Calculated properties

formula	space group	case	functional	remark	result	expt.
Nb2MnSi6	C222	-	MACE-MPA-0 (machine-learned potential)	-	volume 13.8 Å³ per atom	-
BiSbS3	Pnma, no. 62	using the BiSbSe3 cell parameters	HSE06@PBE	-	computed band gap 2.01 eV	-
Mg3Al4	C2/m	+2% biaxial strain in the (001) plane, other dimensions held	DFT-LDA	-	density of states at the Fermi level 0.397 states/eV per atom; energy relative to the unstrained cell 6.094 meV/atom; mean in-plane stress, positive in tension 2.470 GPa	-
MoNbSe3Te	-	ultrathin sheet	optB88-vdW	-	computed band gap 0.00 eV	-
Fe4RbSbO7	P6_3mc, no. 186	-	PBE+U	-	lattice constant a 6.299 Å; lattice constant c 10.46 Å	-
MoVS4	P-6m2	+1.5% biaxial strain in the (0001) plane	PBE+D3(BJ)	-	lattice constant a 3.192 Å; lattice constant c 11.76 Å; density 4.404 g/cm³; mean distance to the nearest neighbour 2.383 Å; shortest distance from Mo to its first shell of neighbours 2.408 Å; longest distance from Mo to its first shell of neighbours 2.408 Å	-
Sn3CuAu2	P6_3/mmc, no. 194	-	DFT (r2SCAN)	-	lattice constant a 4.290 Å; lattice constant c 16.17 Å; density 10.49 g/cm³; mean distance to the nearest neighbour 2.699 Å	-
MoW3O12	I4mm, no. 107	+2% uniaxial deformation along [110], cell otherwise fixed	DFT-LDA	doubtful	energy relative to the unstrained cell 5.433 meV/atom	-
CdMgSe2	R3m, no. 160	+1% equibiaxial strain in (10-10)	DFT (PBE)	-	lattice constant c 21.28 Å; density 4.279 g/cm³; mean distance to the nearest neighbour 2.628 Å; shortest distance from Se to its first shell of neighbours 2.612 Å; longest distance from Se to its first shell of neighbours 2.691 Å; strain normal to the (10-10) plane -0.986 %	-
B3N2P	Imm2, no. 44	-	DFT (PBE)	-	lattice constant a 2.792 Å; lattice constant b 8.440 Å; lattice constant c 3.961 Å; density 3.253 g/cm³; mean distance to the nearest neighbour 1.648 Å	-
NbN	I41md	-	DFT (PBEsol)	without LO-TO splitting	highest zone-center phonon 587 cm⁻¹	-
Sn4Pt	Ccce, no. 68	-	TPSS	-	computed band gap 0.00 eV	band gap 0 eV (orthorhombic Sn4Pt type, metallic, no gap)